DFT results

compound & symmetry & system & method & remark & result & measured \\
\hline
Sn2Si4C3Ge3 & P3m1 & ε = +1.6% along [1-100], all other strain components zero & DFT (r2SCAN) & - & density of states within about 0.4 eV of the Fermi energy 0.154 states/eV per atom & - \\
Zr2SSe3 & P3m1 & - & PBE+D3(BJ) & doubtful & density of states within about 0.4 eV of the Fermi energy 0.275 states/eV per atom & - \\
TaSiC2 & P3m1 & (0001) biaxial strain, ε = +0.5% & r2SCAN+SOC & doubtful & density of states within about 0.4 eV of the Fermi energy 0.171 states/eV per atom & - \\
RuGe2 & Cmce & (001) biaxial strain, ε = +2% & SCAN & - & density of states within about 0.4 eV of the Fermi energy 0.551 states/eV per atom & - \\
SnSTe & P-6m2 & on the lattice of WSTe & r2SCAN+SOC & - & density of states within about 0.4 eV of the Fermi energy 0.469 states/eV per atom & - \\
Sn3Si7C2 & P3m1 & under 6 GPa pressure & DFT (PBE) & - & density of states within about 0.4 eV of the Fermi energy 0.204 states/eV per atom & - \\
YAl2B3N6 & P-6m2 & - & DFT (LDA) & - & density of states within about 0.4 eV of the Fermi energy 0.174 states/eV per atom & - \\
Hf4W2SiGeO16 & P-4m2 & - & DFT (PBE) & - & density of states within about 0.4 eV of the Fermi energy 0.389 states/eV per atom & - \\
TiMoN2 & P-6m2 & P-6m2 configuration, 6% heteroatomic pairs & DFT (LDA) & - & density of states within about 0.4 eV of the Fermi energy 0.473 states/eV per atom & - \\
MnCoPtNi9 & P4mm & - & DFT (PBE) & - & density of states within about 0.4 eV of the Fermi energy 1.260 states/eV per atom; spin polarization near the Fermi level -47.37 %; largest on-site spin moment 3.155 μB & - \\
L10 PtFe & - & - & WC & not the ground state & density of states within about 0.4 eV of the Fermi energy 0.997 states/eV per atom; largest on-site spin moment 2.970 μB & ordered moment 2.8 μB (for Fe, by neutron diffraction, on a bulk sample) \\
Cu3Au-type MnZn3 & - & spin-paired calculation & DFT (r2SCAN) & doubtful & density of states within about 0.4 eV of the Fermi energy 0.828 states/eV per atom & - \\